Computed values

| Compound | Space group | System | Theory | V/N [Å³ per atom] | experiment |
|---|---|---|---|---|---|
| In2Al5P6As | R3m, rhombohedral | biaxial ε_∥ = -0.75%, (11-20) plane | HSE06 | 22.0 | - |
| orthorhombic TiNiSi | Pnma | - | PET-OMat-S (machine-learned potential) | 13.2 | volume 13.19 Å³/atom (diffraction) |